Crystal; Symmetry; Case; Method; Remark; Top optical phonon [cm-1]; measured
Cd2ZnS3; P63mc; -; DFT (PBEsol); without LO-TO splitting; 330; -
stannite-type CuMn2InSe4; I-42m; -; DFT (PBEsol); without LO-TO splitting; 235; -
NbP2; C2/m; -; PET-OMat-S (machine-learned potential); without LO-TO splitting; 392; -
vacancy-ordered double perovskite Cs2PtCl6; -; at 1 gigapascals; DFT (PBEsol); without LO-TO splitting; 337; Cs2PtCl6 (Fm-3m) at ambient pressure: highest zone-centre phonon 335 cm⁻¹ (powder, Raman)
ZrNbBi; I4/mmm; -; DFT (r2SCAN); without LO-TO splitting; 215; -
Pb6S5; C2/m; -; DFT (r2SCAN); without LO-TO splitting; 227; -
NaBC; P63/mmc; +3% biaxial strain in the (0001) plane; r²SCAN+D3(BJ)-ATM; without LO-TO splitting; 951; -
ScCoH6; R-3m; -; DFT (r2SCAN); without LO-TO splitting; 2081; -
Mn3Ru; Pm-3m; -; GAM; "doubtful; without LO-TO splitting"; 222; -
VCo3Ga4; P4/mmm; -; hybrid DFT (HSE06); without LO-TO splitting; 286; -
MoPt2Au; P4/mmm; same cell size and shape as MoPt2Cu; HSE12s; without LO-TO splitting; 277; -
CdZn3S3Te; P3m1; -; DFT (r2SCAN); without LO-TO splitting; 333; -
NaMgBN2; I-4m2; uniaxial [001] strain of -2.25%; DFT (PBEsol); without LO-TO splitting; 1690; -
In2Ga3AlSb6; Pmm2; -; DFT (r2SCAN); without LO-TO splitting; 319; -
Ba2LuAgO4; P4/mmm; same cell size and shape as Ba2ScAgO4; MACE-MPA-0+D3(BJ) (machine-learned potential); without LO-TO splitting; 674; -
MnAlSn; Pnma; -; hybrid DFT (HSE06); without LO-TO splitting; 393; -
Mg5InGa; P4/mmm; -; SevenNet-0 (machine-learned potential); without LO-TO splitting; 218; -
Hf4InAl; P-6m2; -; MACE-MPA-0 (machine-learned potential); without LO-TO splitting; 266; -
BaPbSe2; R-3m; -; PET-MAD-S 1.6 (machine-learned potential); without LO-TO splitting; 142; -
SnGe3Pb6; I-4m2; -; MACE-MPA-0 (machine-learned potential); without LO-TO splitting; 156; -
K2LiSb; R3m; -; PET-OMat-S (machine-learned potential); without LO-TO splitting; 246; -
HfCuSn; F-43m; -; DFT-LDA; without LO-TO splitting; 220; -
Ag2Ni2AsP; P4mm; -; PET-OMat-S (machine-learned potential); without LO-TO splitting; 304; -
Na3SeO4H; P-43m; -; SG4; without LO-TO splitting; 811; -
TiAg3Se4; P-43m; -; DFT (PBEsol); without LO-TO splitting; 317; -
YV2Ga2; I4/mmm; -; hybrid DFT (HSE06); without LO-TO splitting; 271; -
GaAl6As5Sb2; R3m; -; DFT (r2SCAN); without LO-TO splitting; 385; -
HfTiSi; P4/nmm; uniaxial [110] strain of +2.4%; HISS; without LO-TO splitting; 373; -
Ag2Cu2InSn; I4mm; on the lattice of Pd2Cu2InSn; DFT (PBEsol); without LO-TO splitting; 224; -
Ba3LaO4; C2/m; -4.5% biaxial strain in (001), no Poisson relaxation; DFT (r2SCAN); without LO-TO splitting; 414; -
Zn2GaPN4; I-4; +1% (001) biaxial strain; DFT (PBEsol); without LO-TO splitting; 858; -
FeCo2Ga; Fm-3m; uniaxial [111] strain of +0.75%; DFT (PBEsol); without LO-TO splitting; 266; -